Calculated properties

Within r2SCAN meta-GGA, face-centered cubic nickel is found to have an elastic constant C12 of 171.1 GPa, an elastic constant C44 of 142.2 GPa, a largest spin moment on one atom of 0.752 μB, a Poisson's ratio (Hill average) of 0.291, a longitudinal speed of sound in a polycrystal of 6.194 km/s and a transverse speed of sound in a polycrystal of 3.364 km/s. When Ni (Fm-3m) is measured, the C12 is 154.9 GPa (single crystal, 300 K), the C44 is 118 GPa (fcc, single crystal, 298 K), the ordered moment is 0.62 μB (for Ni, neutron scattering), the Poisson's ratio is 0.31 (fcc), the longitudinal speed of sound is 5600 m/s (298 K) and the transverse speed of sound is 3 km/s (polycrystal, 295 K).

β-cobalt metal was studied in r2SCAN meta-GGA, where its elastic constant C12 equals 173.7 GPa, its elastic constant C44 equals 162.6 GPa, its largest spin moment on one atom equals 1.874 μB, its Poisson's ratio (Hill average) equals 0.286, its longitudinal speed of sound in a polycrystal equals 6.220 km/s and its transverse speed of sound in a polycrystal equals 3.405 km/s. In the lab, it shows a C12 of 160 GPa (298 K), a C44 of 92 GPa (298 K) and a Poisson's ratio of 0.337 (β (fcc), 298 K). In the lab, Co (P63/mmc) shows a longitudinal speed of sound of 5.88 km/s (293 K) and a transverse speed of sound of 3000 m/s. In the lab, Co (cubic close-packed (fcc), nanocrystalline, Fm-3m) shows an ordered moment of 1.8 μB (film, 21.6 nm, for Co, 300 K, SQUID magnetometry).